## HfPdCdAl in F-43m
r2SCAN meta-GGA results
formation energy: -0.4 eV per atom

## HfNbCoSi2 in C2/m, +3% biaxial strain in the (010) plane
HSE06 hybrid DFT results
density of states within about 0.2 eV of the Fermi level: 0.350 states/eV per atom
energy relative to the unstrained cell: 22.84 meV/atom
mean in-plane stress, positive in tension: 7.893 GPa

## NaLi2Rh3Se6 in R-3, on the lattice of NaLi2Rh3S6
HSE06 hybrid DFT results
calculated band gap: 1.5 eV

## RbIF6 in R-3m
DFT-LDA results
hole mass (harmonic mean over directions): 3.410 m_e

## Ni8CuRhAl10 in I4/mmm, +1.5% biaxial strain in the (001) plane
PBEsol+DMFT results
largest lasting moment of a d shell in the paramagnet: 0.057 μB
largest instantaneous moment of a d shell: 1.073 μB
mass enhancement of the quasiparticles: 1.143

## Hf4Co in Ibam
DFT (PBEsol) results
density of states within about 0.2 eV of the Fermi level: 1.139 states/eV per atom

## Sc2InGaO6 in R3, +0.75% uniaxial strain along [11-20]
r2SCAN meta-GGA results
lattice constant a: 5.299 Å
lattice constant c: 14.17 Å
density: 5.325 g/cm³
mean distance to the nearest neighbour: 2.029 Å
shortest distance from Sc to its first shell of neighbours: 2.056 Å
longest distance from Sc to its first shell of neighbours: 2.203 Å

## PtRuGeSi in Pm
r2SCAN meta-GGA results
formation energy: -0.5 eV per atom

## Y2SSe2 in R3m
SevenNet-l3i5+D3(BJ) (machine-learned potential) results
elastic constant C44: 9.13 GPa
Poisson's ratio (Hill average): 0.319

## Lu2Ni8ZnAu in P-4m2
DFT (PBEsol) results
calculated band gap: 0.0 eV

## SnSi4C3Ge2 in Imm2
r²SCAN+rVV10 results
volume: 16 Å³ per atom

## CoNi7B4 in Cmm2
DFT (PBEsol) results
remark: without LO-TO splitting
highest zone-center phonon: 570 cm⁻¹

## TiIr2 in Fd-3m
optB88-vdW results
volume: 16 Å³ per atom

## AuSbAs in P2_13
N12 results
density of states within about 0.4 eV of the Fermi level: 0.402 states/eV per atom

## Ca2CrSbO6 in C2/m
DFT (PBEsol) results
remark: doubtful
electron effective mass: 0.61 electron masses

## CdZnSSe in R3m
HSE06 hybrid DFT results
calculated band gap: 1.8 eV
experiment: Cd0.5Zn0.5S0.5Se0.5 (wurtzite, P63mc): band gap = 2.43 eV (film, 300 K, optical transmission)

## PdTe5 in C2/m, +1% biaxial strain in the (001) plane
DFT (PBEsol) results
remark: doubtful: it relaxed to a cell whose proportions differ from the given one's by over 8%
calculated band gap: 0.0 eV

## NiPbCl6 in R-3
optB88-vdW results
remark: without LO-TO splitting
highest zone-center phonon: 319 cm⁻¹

## YNbO4 in P-4m2
r2SCAN meta-GGA results
hole mass (harmonic mean over directions): 1.407 m_e

## Lu5Se4P in I4/mmm
DFT-LDA results
remark: doubtful: it includes the strain energy of another functional's geometry
formation energy: -1.7 eV per atom

## HfVO4 in I4_1md
DFT (PBEsol) results
calculated band gap: 0.0 eV

## MgCd5S2Te4 in P3m1
DFT (PBEsol) results
remark: doubtful: the gap is so narrow that the bands may be inverted
hole mass (harmonic mean over directions): 0.196 m_e

## Ca8Hg6AlCd in Cmmm
BEEF-vdW results
density of states within about 0.4 eV of the Fermi level: 0.616 states/eV per atom

## Sr3Mg3SeTeS4 in C2
DFT (PBEsol) results
hole mass (harmonic mean over directions): 0.564 m_e

## MoCoCu2 in P4/mmm
r2SCAN meta-GGA results
remark: doubtful: it relaxed to a cell whose proportions differ from the given one's by over 8%
density of states within about 0.2 eV of the Fermi level: 0.824 states/eV per atom
mean Fermi velocity: 2.666 10⁵ m/s
spin polarisation near the Fermi level: 11.53 %
largest spin moment on one atom: 1.981 μB

## CV2 in P-3m1
GFN1-xTB (tight binding) results
elastic constant C44: 48.35 GPa
Poisson's ratio (Hill average): 0.287
longitudinal speed of sound in a polycrystal: 6.064 km/s
transverse speed of sound in a polycrystal: 3.312 km/s
elastic Debye temperature: 498.1 K
experiment: CV2 (phase not stated): Debye temperature = 490 K (calorimetric, low-temperature specific heat)

## Ir8Co in I4/mmm
r2SCAN meta-GGA results
density of states within about 0.2 eV of the Fermi level: 0.944 states/eV per atom
shear modulus (Hill average): 224.8 GPa
Young's modulus (Hill average): 559.7 GPa
elastic constant C11: 689.8 GPa
elastic constant C12: 165.9 GPa
elastic constant C13: 244.2 GPa

## ZrNbFe2P2 in Pmn21, +1.5% shear strain between [001] and [010]
r2SCAN meta-GGA results
remark: doubtful: the average over energy may be far from the value at the Fermi level itself, and can even change the other way
density of states within about 0.4 eV of the Fermi level: 0.585 states/eV per atom

## Fe6NO in R-3
PBEsol+SOC results
density of states within about 0.2 eV of the Fermi level: 0.981 states/eV per atom
largest spin moment on one atom: 1.953 μB
largest orbital moment on one atom, in size: 0.033 μB

## K2Li2HfS4 in C2/m
HSE06 hybrid DFT results
shortest distance from S to its first shell of neighbours: 2.340 Å
longest distance from S to its first shell of neighbours: 2.605 Å

## AlW3 in Immm
PET-OMAD-S (machine-learned potential) results
volume: 15 Å³ per atom

## orthorhombic KCNS, +2% uniaxial strain along [100]
DFT-LDA results
energy relative to the unstrained cell: 0.644 meV/atom
uniaxial stress, positive in tension: 0.572 GPa